DFT results

| Formula | Symmetry | Case | Theory | Remark | Result | expt. |
|---|---|---|---|---|---|---|
| W3MoS8 | Imm2 | -3% biaxial strain in the (010) plane, other dimensions held | rev-vdW-DF2 | - | hole mass (harmonic mean over directions) 0.839 m_e; energy relative to the unstrained cell 32.20 meV/atom; mean in-plane stress, positive in tension -9.967 GPa | - |
| MnRuGe | P63/mmc | on the lattice of MnCoGe | DFT (LDA) | - | net moment 0.8 μB per atom | - |
| CoNi₂Ga | No. 123 | - | PET-OMat-S (machine-learned potential) | - | energy of formation -0.2 eV per atom | - |
| VNiSi | No. 189 | - | rSCAN | not the ground state | net moment 0.5 μB per atom | - |
| AgZn5 | F-43m | - | WC | - | theoretical band gap 0.0 eV | - |
| W₈Re | No. 139 | - | DFT-PBEsol | - | bulk modulus 331 GPa | - |
| Cu₂TiSe₂Te | No. 44 | biaxial ε_∥ = -1.5%, (001) plane | mBJ | - | mean electron mass 1.15 electron masses | - |
| cubic SrNbO₃ | - | - | DFT-PBEsol | - | volume 13 Å³ per atom | SrNbO3 (Pnma): volume 13.07 Å³/atom (diffraction) |
| wolframite InTaO4 | P2/c | - | DFT-PBEsol | - | hole mass (harmonic mean over directions) 1.980 m_e; median energy of the optical transitions 7.224 eV | - |
| Ba₂IrHgN | No. 123 | - | DFT-PBEsol | - | volume 25 Å³ per atom | - |
| La₂Fe₂O₃S₂ | No. 139 | uniaxial [110] strain of -1.2% | DFT-r2SCAN | - | net moment 0.9 μB per atom | - |
| BSe | R3m | - | MN15 | - | theoretical smallest direct gap 5.607 eV | - |
| MnFe₂Co₂ | No. 42 | - | SevenNet-0 (machine-learned potential) | doubtful: it relaxed to a cell whose proportions differ from the given one's by over 8%; without LO-TO splitting | top optical phonon 345 cm⁻¹ | - |
| Ga₆AsP₅ | No. 21 | uniaxial [010] strain of -0.8% | DFT-r2SCAN | - | volume 21 Å³ per atom | - |
| HfTe | No. 109 | - | CHGNet 0.3.0 (machine-learned potential) | doubtful: it relaxed to a cell whose proportions differ from the given one's by over 8% | volume 24 Å³ per atom | - |
| Rb₂CdGeSe₄ | No. 82 | I-4-type order, 100% pairs of dissimilar atoms | DFT-r2SCAN | - | volume 32 Å³ per atom | - |